First-principles data

GGA-PBEsol gives La$_4$Lu$_2$IrTe$_2$ [Amm2] a mean atomic volume of 27.6 Å3/atom.
r2SCAN meta-GGA gives CuGa$_2$AsTe$_2$ [F222] a mean atomic volume of 25.7 Å3/atom.
PET-OMat-S (machine-learned potential) gives Mg$_2$Cd$_4$TeSe$_5$ [P1] a mean atomic volume of 29.9 Å3/atom.
HSE06 hybrid DFT predicts that ordered Cd$_{0.25}$Hg$_{0.75}$S$_{0.5}$Se$_{0.5}$ [Amm2] has a mean atomic volume of 27.6 Å3/atom.
MACE-MPA-0 (machine-learned potential) predicts that SrIn$_2$SnO$_6$ [R-3] has a mean atomic volume of 16.1 Å3/atom.
PET-OMat-S (machine-learned potential) predicts that Ca$_5$Li [P-1] has a mean atomic volume of 39.0 Å3/atom.
In experiments on Li2O (Fm-3m), the volume is 8.18 Å³/atom (diffraction). GGA-PBEsol gives alpha-Li$_2$O a mean atomic volume of 8.0 Å3/atom.
Experimentally, BaAg2Ge2 (I4/mmm) has a volume of 22.42 Å³/atom (diffraction). HSE06 hybrid DFT gives BaAg$_2$Ge$_2$ [Fmmm] a mean atomic volume of 23.2 Å3/atom.